HSE06 gives WAlLuO6 in P312 (at the lattice parameters of LaAlWO6) a theoretical Eg (direct) of 4.578 eV.
PBEsol+D3(BJ) gives CsInBr3 in Imm2 (-4.5% biaxial strain in the (001) plane, other dimensions held) a theoretical Eg (direct) of 2.508 eV.
r2SCAN predicts that rocksalt SrS ([111] axis strained by +1.6%, remaining dimensions unchanged) has a theoretical Eg (direct) of 3.383 eV. Measurements on unstrained SrS (NaCl structure, Fm-3m) find a smallest direct gap of 4.83 eV (2 K, at X).
TM gives ZrHf3O8 in P-4m2 ((100) in-plane biaxial strain of -1.5%) a theoretical Eg (direct) of 4.379 eV.
HSE06 gives AlN in F-43m a theoretical Eg (direct) of 5.569 eV. Experimentally, AlN (F-43m) has a smallest direct gap of 5.93 eV (film, spectroscopic ellipsometry).
rev-vdW-DF2 predicts that InS in R3m has a theoretical Eg (direct) of 0.582 eV. In the lab, InS (orthorhombic, Pnnm) shows a smallest direct gap of 2.58 eV (single crystal, 10 K, optical absorption).
HSE06 gives rocksalt PbSe ((110) in-plane biaxial strain of -2.4%) a theoretical Eg (direct) of 0.611 eV, a strain energy of 11.39 meV/atom and a ⟨σ∥⟩ (tension positive) of -3.273 GPa. Measurements on unstrained PbSe (rocksalt, Fm-3m) find a smallest direct gap of 0.29 eV (300 K).
ωB97X gives Rb5CuSbAs in R3m (on the lattice of Cs5CuSbAs) a theoretical Eg (direct) of 4.511 eV.
AM05 predicts that Pb3SnSTeSe2 in Pmm2 ([100] axis strained by +2%, remaining dimensions unchanged) has a theoretical Eg (direct) of 0.401 eV.
HISS predicts that Sn3S5Se in P3m1 has a theoretical Eg (direct) of 0.901 eV.
LDA predicts that Ca2V2O7 in P-1 (+2% biaxial strain in the (001) plane, other dimensions held) has a theoretical Eg (direct) of 2.736 eV. When unstrained Ca2V2O7 (P-1) is measured, the band gap is 2.67 eV (powder, UV-visible absorption edge).
PBEsol predicts that Zn3SSe2 in P31m has a theoretical Eg (direct) of 1.452 eV.